Simulation summary

In4NPAs2 (R3m) (-1% uniaxial strain along [1-100]) was studied in PBEsol, where its theoretical band gap equals 0.00 eV.
Within PBEsol, Ca2Au3Ga (Pmm2) is found to have a theoretical band gap of 0.00 eV.
Within LDA, tricopper silicide (P2/m) (on the lattice of Pt3Si) is found to have a theoretical band gap of 0.00 eV.
Within DD-r²SCANH+SOC, MgCd2WO6 (R3) (+4.5% shear strain between [0001] and [11-20]) is found to have a theoretical band gap of 4.58 eV.
VRu2 (Immm) (-0.8% biaxial strain in the (100) plane) was studied in rev-vdW-DF2, where its theoretical band gap equals 0.00 eV.
Within TASK, K2TlInCl8 (I-4) (at 1 GPa) is found to have a theoretical band gap of 3.60 eV.
Within rVV10, HfVS2Se2 (P2/m) is found to have a theoretical band gap of 0.00 eV.
ordered Hf0.5Zr0.5Au4 (P4/m) was studied in r²SCAN, where its theoretical band gap equals 0.00 eV.
Within HSE06, AgAuGa2Se4 (I-4) is found to have a theoretical band gap of 0.79 eV.
Within HISS, montroydite (HgO) (Pnma) is found to have a theoretical band gap of 2.74 eV. Experimentally, it has a band gap of 1.9 eV (powder).
GaAl2P2As (P3m1) (at 0.5 GPa) was studied in LDA, where its theoretical band gap equals 1.35 eV.
cadmium monoxide (Fm-3m) was studied in HSE06, where its theoretical band gap equals 0.93 eV. Measurements on it find an optical gap of 2.5 eV.
C40 CrSi2 (P6222) (-3.6% uniaxial strain along [0001]) was studied in PBEsol, where its theoretical band gap equals 0.31 eV. When unstrained CrSi2 (P6222) is measured, the band gap is 0.36 eV (single crystal, indirect, optical).
Within LDA, HgZn4Se2Te3 (R3m) is found to have a theoretical band gap of 0.00 eV.
ZrCoSi (P4/nmm) was studied in HSE12s, where its theoretical band gap equals 0.00 eV.
Within r²SCAN, Li2SiN2 (I4/mmm) is found to have a theoretical band gap of 1.14 eV.
Within rev-vdW-DF2, 3R-indium(II) selenide is found to have a theoretical band gap of 0.16 eV. In experiments on InSe (R3m), the band gap is 1.25 eV (γ, single crystal, 298 K, PL peak energy, exfoliated multilayer flake about 20 nm thick, photoluminescence).
Within PBEsol0, ordered Mg0.5Cd0.5Te (P-4m2) is found to have a theoretical band gap of 2.83 eV.
Within r²SCAN+D3(BJ)-ATM, strontium orthogermanate (I4/mmm) (+2% biaxial strain in the (001) plane) is found to have a theoretical band gap of 3.41 eV.
Within PBEsol+D3, indium sesquioxide (P63/mmc) is found to have a theoretical band gap of 0.69 eV. In experiments on In2O3 (Ia-3), the optical gap is 3.7 eV (roughly, the onset of strong absorption, above a weak onset, at an unstated temperature).
Within HISS+SOC, Ti3RhPt2 (P4/mmm) is found to have a theoretical band gap of 0.00 eV.
Within PBEsol, MgB2GeO6 (R-3) is found to have a theoretical band gap of 4.50 eV.
HfRuRhGa (F-43m) (+4.5% biaxial strain in the (001) plane) was studied in HSE06, where its theoretical band gap equals 0.00 eV.
ilmenite-type manganese metagermanate was studied in PBEsol+SOC, where its theoretical band gap equals 1.22 eV.